orthorhombic ordered Ga0.75Al0.25As (space group Amm2, no. 38) was studied in PBE (remark: doubtful: it includes the strain energy of another functional's geometry), where its ΔHf equals -0.38 eV/atom.
tetragonal ordered Mg0.5Cd0.5O (space group P-4m2, no. 115) was studied in SevenNet-0 (machine-learned potential), where its average volume per atom equals 14.5 A^3/atom.
rhombohedral ordered Ba0.5Sr0.5CaNCl (space group R3m, no. 160) (1 + 1 superlattice) was studied in PBE, where its ε∞ (isotropic average) equals 4.915 and its zero-frequency electronic refractive index (directional average) equals 2.217.
Within PBE0@PBE, monoclinic HfSnO4 (space group P2_1/c, no. 14) is found to have a calculated band gap of 4.85 eV.
AlGaNP (space group Pm) (1 + 1 superlattice) was studied in PBE+SOC, where its near-Fermi-level density of states (DOS, window half-width ≈ 0.4 eV) equals 0.070 states/eV per atom.
hexagonal TiSiC2 (space group P6_3mc, no. 186) was studied in MS2 (remark: doubtful), where its hole eff. mass (directional harmonic avg.) equals 1.702 m_e.
monoclinic ZrTaGe2Si2 (space group P2, no. 3) (2 + 2 superlattice) was studied in PBE, where its ΔHf equals -0.42 eV/atom.
4H-metallic silver (space group P6_3/mmc, no. 194) was studied in PBE, where its average volume per atom equals 18.0 A^3/atom. When Ag (P63/mmc) is measured, the volume is 18.04 Å³/atom (diffraction).
Within PBEsol, cubic ordered Ba0.5Sr0.5HfO3 (space group Fm-3m, no. 225) is found to have an average electron effective mass of 0.46 m_e.
Within PBE, tetragonal HgAl2S4 (space group I-4, no. 82) (remark: doubtful: it includes the strain energy of another functional's geometry) is found to have a ΔHf of -0.83 eV/atom.
A sheet of Bi2Te3 (two layers, parallel, Te over Bi) was studied in rSCAN, where its calculated band gap equals 0.94 eV.
Within GFN1-xTB (tight binding), trigonal ordered Al0.5Ga0.5As (space group P3m1, no. 156) (1 + 1 superlattice) is found to have a bulk modulus of 61 GPa.